formula & space group & observed & method & result \\
\hline
CoBC4N4 & C2/c & - & DFT-r2SCAN & computed E$_g$ (direct) 0.62 eV \\
Pt3Br2Cl4 & Immm & - & DFT-HSE06 & computed E$_g$ (direct) 2.26 eV \\
Cs2CoMnO4 & I-4 & - & DFT-r2SCAN & computed E$_g$ (direct) 0.52 eV \\
tetragonal CsTlF$_4$ & I4$_1$/a & - & DFT-HSE06 & computed E$_g$ (direct) 4.84 eV \\
orthorhombic PbZnIn$_2$Se$_4$ & Cmc2$_1$ & - & DFT-HSE06 & computed E$_g$ (direct) 1.45 eV \\
trigonal TlCu$_3$S$_2$ & P-3m1 & - & HSEsol & computed E$_g$ (direct) 1.73 eV; theoretical density 5.57 g/cc; formation energy ΔE$_{cp}$ relative to the most competing phases 37 meV per atom \\
monoclinic LiOH·H$_2$O & Cm & - & DFT-HSE06 & computed E$_g$ (direct) 6.57 eV \\
monoclinic K$_2$CS$_3$ & C2/c & - & DFT-HSE06 & computed E$_g$ (direct) 2.78 eV \\
orthorhombic K$_3$CoO$_4$ & Pnma & - & r2SCAN+U & computed E$_g$ (direct) 1.19 eV \\
monoclinic LiTaOF$_4$ & C2/c & - & DFT-HSE06 & computed E$_g$ (direct) 6.12 eV \\
monoclinic Mg$_2$AlTaN$_4$ & P2/c & - & DFT-HSE06 & computed E$_g$ (direct) 2.65 eV \\
monoclinic KBeMnF$_6$ & C2/c & - & DFT-r2SCAN & computed E$_g$ (direct) 2.27 eV \\
rhombohedral MnPtF$_6$ & R-3 & - & r2SCAN+U & computed E$_g$ (direct) 2.31 eV \\
monoclinic Pb$_2$SnF$_6$ & Cm & - & DFT-HSE06 & computed E$_g$ (direct) 4.63 eV \\
cubic rubidium chloride & Pm-3m & RbCl (Fm-3m): band gap = 8.5 eV; RbCl (cubic, Fm-3m): density = 2.76 g/cm³ (298 K) & r2SCAN0 & computed E$_g$ (direct) 7.64 eV; theoretical density 3.33 g/cc; formation energy ΔE$_{cp}$ relative to the most competing phases 23 meV per atom \\
MgI2 & I-42d & - & DFT-HSE06 & computed E$_g$ (direct) 4.65 eV \\
monoclinic Li$_4$Cu$_2$Se$_3$ & C2/m & - & r2SCANh & computed E$_g$ (direct) 2.35 eV; theoretical density 4.26 g/cc \\
AlLiNa4Se4 & I-4 & - & DFT-HSE06 & computed E$_g$ (direct) 3.15 eV \\
orthorhombic BaAl$_2$NF$_5$ & Immm & - & DFT-HSE06 & computed E$_g$ (direct) 2.67 eV \\
ZnGeF6 & Fdd2 & - & DFT-HSE06 & computed E$_g$ (direct) 7.71 eV; theoretical density 3.60 g/cc; formation energy ΔE$_{cp}$ relative to the most competing phases 54 meV per atom \\
orthorhombic Mn$_2$CrI$_6$ & Pnnm & - & r2SCAN+U+rVV10 & computed E$_g$ (direct) 1.04 eV \\
rhombohedral lithium tetrahydridoborate & R3m & - & DFT-PBE & computed E$_g$ (direct) 6.91 eV \\
tetragonal Mg$_4$CdSeS$_4$ & I-4 & - & DFT-HSE06 & computed E$_g$ (direct) 3.77 eV \\
HfSnO4 & I41/a & - & HSE06+D3 & computed E$_g$ (direct) 5.11 eV; theoretical density 9.05 g/cc; formation energy ΔE$_{cp}$ relative to the most competing phases 77 meV per atom \\